Ce2CuSbS5 (Ima2): calculated and measured properties

Volume: expt.: 21.00 Å³/atom (200 K, diffraction) | calculated: DFT-r2SCAN 21.22 Å³/atom